crystal, space group, system, method, remark, result, observed
Ca3In2O6, I4/mmm, P = 12 GPa, HSE06 hybrid DFT, -, calculated bandgap energy 2.6 eV, -
FeCo3, P4/mmm, -, HSE06 hybrid DFT, not the ground state, calculated bandgap energy 0.0 eV, -
BaRhO6Br, P312, -, MACE-MPA-0+D3(BJ) (machine-learned potential), -, B0 62 GPa, -
TiNb3Se8, P-3m1, on the lattice of TiNb3S8, rev-vdW-DF2, -, "near-Fermi-level density of states (DOS, window half-width ≈ 0.4 eV) 0.507 states/eV per atom", -
SrB2S4, I4/m, -, DFT (PBEsol), -, B0 33 GPa, -
calcium zirconium selenide, Pnma, cell parameters taken from SrZrSe3, DFT-LDA, -, CBM effective mass 0.62 m_e, -
Ag2Te3, R-3m, -, rVV10, without LO-TO splitting, highest-frequency Γ mode without LO–TO splitting 118 cm-1, -
Mg2AsBiO6, R3, -, r2SCAN meta-GGA, -, formation energy from the elements -2.0 eV per atom, -
Co7PdNi2, P3m1, -, DFT (PBEsol), -, formation energy from the elements 0.0 eV per atom, -
CuMnGaS3, P1, parallel (FM) spin order, DFT (PBEsol), -, maximum local spin moment 4.131 Bohr magnetons, -
MgAgGaSe3, Cm, -, DFT (PBEsol), doubtful: the gap is so narrow that the bands may be inverted, harmonic mean of the directional hole effective masses 0.772 m_e, -
C8H6S2, P21/c, -, rVV10, -, cell volume per atom 11 Å³ per atom, "volume = 11.00 Å³/atom (100 K, diffraction)"
Pd9NiAg2, P4/mmm, (001)-plane biaxial strain: -3%, TM, "doubtful: the k-mesh, or the interpolation on it, may be too coarse", magnetic moment 0.1 μB/atom, -
CrCo3, I4/mmm, -, SevenNet-0 (machine-learned potential), -, lowest zone-centre optic mode frequency (negative when imaginary) 131.9 cm-1, -
Ca5Bi2O2, P4/mmm, -, DFT (PBEsol), -, cell volume per atom 24 Å³ per atom, -
MnP-type ZrTe, Pnma, at 3 GPa, r2SCAN meta-GGA, -, unit cell dimension a 7.379 Å; cell length b 3.760 Å; unit-cell edge length c 6.929 Å; mass per unit volume 7.561 g/cm3; ⟨dNN⟩ 2.865 Å; min. Te–1NN distance 2.865 Å, "ZrTe (Pnma): a = 7.391, b = 3.772, c = 6.943 Å (293 K, diffraction, on the paper's own axes)"
Cd3PtGa3Ge2, P-62m, at 3 GPa, r2SCAN meta-GGA, -, unit cell dimension a 6.903 Å; unit-cell edge length c 4.021 Å; mass per unit volume 8.876 g/cm3; ⟨dNN⟩ 2.679 Å; min. Ga–1NN distance 2.638 Å; distance from gallium to the furthest atom in its first coordination sphere 3.161 Å, -
Ba2Ge2AsP3, C2, -, TASK, -, calculated bandgap energy 1.2 eV, -
Nb3Mo13, Amm2, -, r2SCAN+D3(BJ), -, cell volume per atom 16 Å³ per atom, -
scandium fluoride, P63/mmc, -, PBEsol+SOC, -, calculated bandgap energy 4.8 eV, -
CoRu2PdGe4, Pm, -, PET-OMat-S (machine-learned potential), without LO-TO splitting, highest-frequency Γ mode without LO–TO splitting 277 cm-1, -
Cu3GaTe4, I-42m, cell parameters taken from Ag3GaTe4, DFT (PBEsol), -, "near-Fermi-level density of states (DOS, window half-width ≈ 0.2 eV) 0.719 states/eV per atom; Voigt–Reuss–Hill shear modulus 15.46 GPa; modulus of elasticity (Hill average) 38.55 GPa; elastic stiffness constant C11 38.80 GPa; elastic stiffness constant C12 18.32 GPa; elastic stiffness constant C13 18.50 GPa", -
Hf2CSe, P63/mmc, -, DFT (PBEsol), -, formation energy from the elements -1.3 eV per atom, -
tungsten trioxide, P-421m, (110)-plane biaxial strain: +1%, HSE06 hybrid DFT, -, calculated Eg (direct) 2.413 eV; elastic strain energy 1.820 meV/atom; mean in-plane stress (negative in compression) 2.388 GPa, "unstrained WO3 (P21/c): smallest direct gap = 3.5 eV (direct optical gap, photoelectrochemical)"
carbon diselenide, Pa-3, P = 1 GPa, GW (G₀W₀@PBE), -, calculated Eg (direct) 3.952 eV, -
Cs2MgGe, Cmcm, -, SOGGA, -, cell volume per atom 40 Å³ per atom, -
FePd4Zn, P4/mmm, shear strain of +3.6% between the [110] and [001] directions, r2SCAN meta-GGA, not the ground state, "near-Fermi-level density of states (DOS, window half-width ≈ 0.4 eV) 0.522 states/eV per atom; maximum local spin moment 3.386 Bohr magnetons", -
ZrTiGe2O8, I-4, (001)-plane biaxial strain: +1.2%, HSE06 hybrid DFT, -, out-of-plane strain ε⊥ for the (001) orientation -1.148 %, -
Mn4N, Pm-3m, "+1.6% uniaxial strain along [111], other dimensions held", r2SCAN meta-GGA, -, "near-Fermi-level density of states (DOS, window half-width ≈ 0.2 eV) 0.839 states/eV per atom; spin polarization near EF -67.43 %; maximum local spin moment 3.981 Bohr magnetons", "unstrained Mn4N (Pm-3m): ordered moment = 3.8 μB (for Mn, 1a site)"
RaPtCl6, R-3m, (0001)-plane biaxial strain: +0.75%, DFT (PBEsol), -, cell volume per atom 26 Å³ per atom, -
Rb2SrSn2S4, C2/m, -1% biaxial strain in the (001) plane, HSE06 hybrid DFT, -, calculated bandgap energy 1.3 eV, -
Sr3Bi2Se6, R-3m, +1.2% strain applied along the [1-100] axis, rev-vdW-DF2, -, cell volume per atom 30 Å³ per atom, -